First-principles data

La3BeSb5 (P63/mcm) (no spin) was studied in r2SCAN+rVV10, where its volume equals 27.3 Å³ per atom. Within SCAN, antifluorite Mg2Ge (Fm-3m) is found to have a volume of 21.3 Å³ per atom. Within r²SCAN, the Ta-W compound TaW3 (#223) is found to have a volume of 16.7 Å³ per atom. Within r²SCAN, thallium aluminum sulfide (TlAlS2) (#140) is found to have a volume of 23.9 Å³ per atom. Within HSEsol, sodium lithium lead chloride (NaLi6Pb8Cl24) (#5) is found to have a volume of 27.4 Å³ per atom. In experiments on AlN (P63mc), the volume is 10.43 Å³/atom (diffraction). aluminum nitride (AlN) (#136) was studied in LDA, where its volume equals 10.6 Å³ per atom. ytterbium scandium tantalum oxide (Yb2ScTaO6) (#146) was studied in r²SCAN, where its volume equals 13.0 Å³ per atom. MnSn (P6/mmm) was studied in r²SCAN, where its volume equals 20.1 Å³ per atom. Within r2SCAN+U, lithium titanium oxide (Li11Ti6O18) (#11) is found to have a volume of 9.1 Å³ per atom. Within optB86b-vdW, SrPbSIF (#129) is found to have a volume of 28.2 Å³ per atom. Within r²SCAN, iron nickel nitride (FeNi7N) (#51) is found to have a volume of 10.4 Å³ per atom. Within r²SCAN, BaLuHO2 (#74) is found to have a volume of 15.6 Å³ per atom. Cr12FeSi26 (I4/m) was studied in r²SCAN, where its volume equals 11.6 Å³ per atom. Within r²SCAN, strontium beryllium silicide (Sr2BeSi) (#160) is found to have a volume of 29.9 Å³ per atom. potassium thallium titanium oxide (KTlTiO3) (#11) was studied in r²SCAN, where its volume equals 17.2 Å³ per atom. Within r2SCAN+U, nickel rhodium oxide (Ni17Rh2O20) (#1) is found to have a volume of 9.4 Å³ per atom. U3GeSi4 (Amm2) was studied in r²SCAN, where its volume equals 20.0 Å³ per atom. In the lab, LiBiF6 (R-3) shows a volume of 13.55 Å³/atom (diffraction). Within HSE06+D3, lithium bismuth fluoride (LiBiF6) (#148) is found to have a volume of 13.2 Å³ per atom. CsLiGa2Te2Se2 (P21/m) was studied in r2SCAN+rVV10, where its volume equals 30.7 Å³ per atom. Within r2SCAN+rVV10, magnesium antimonide (MgSb6) (#12) is found to have a volume of 36.2 Å³ per atom. As measured, ScNi (Pm-3m) has a volume of 15.94 Å³/atom (diffraction). the Sc-Ni compound ScNi (#62) was studied in r²SCAN, where its volume equals 16.3 Å³ per atom. Ba7Cu8HgSi16O48 (P1) was studied in HSE06, where its volume equals 13.8 Å³ per atom. Within r²SCAN, NbCoP (Pnma) is found to have a volume of 12.7 Å³ per atom. Within r²SCAN, the Hf-Ta-Fe compound Hf2Ta5Fe6 (#166) is found to have a volume of 15.2 Å³ per atom.